Computed values

formula  symmetry  case  measured  method  remark  result
SnTi3Ba4O12  R3m  -  -  DFT-PBE  -  formation energy per atom -2.87 eV/atom
WGeSi(100) slab  P4/nmm  11.4 Å film  -  DFT-PBE  -  DOS within ~0.2 eV of E_F 0.521 states/eV per atom
Ni2Ge3  P-3m1  -  -  SevenNet-l3i5 (machine-learned potential)  without LO-TO splitting  maximum zone-center phonon frequency (no LO-TO splitting) 213 cm^-1
MoTiSi4(110) slab  F222  8.1 Å film  -  DFT-PBE  -  work function φ 4.24 eV
SnPbC2Si12  R3m  -  -  DFT-PBEsol  doubtful: it includes the strain energy of another functional's geometry  ΔE_mix vs. R3m SnCSi6 and R3m PbCSi6 0.232 meV/atom
Ga6P3Sb2As  C2  -  -  revPBE  doubtful: it includes the strain energy of another functional's geometry  formation energy per atom -0.27 eV/atom
hexagonal sodium bismuthide(10-10) slab  P6_3/mmc  4.7 Å film  Na3Bi (bilayer (two triple layers), (001) oriented, P63/mmc): band gap = 0.41 eV (few layers, film, 2 layers, 5 K, scanning tunnelling spectroscopy)  DFT-HSE06  -  calculated direct gap E_g,dir 0.600 eV
ceria (cerium dioxide)  -  (111) facet, 12.5 Å film  CeO2 (Fm-3m): mean surface energy = 1.16 J/m² (surface enthalpy, anhydrous surface, averaged over facets, calorimetry on nanoparticles)  DFT-PBE  -  E_surf 0.69 J m-2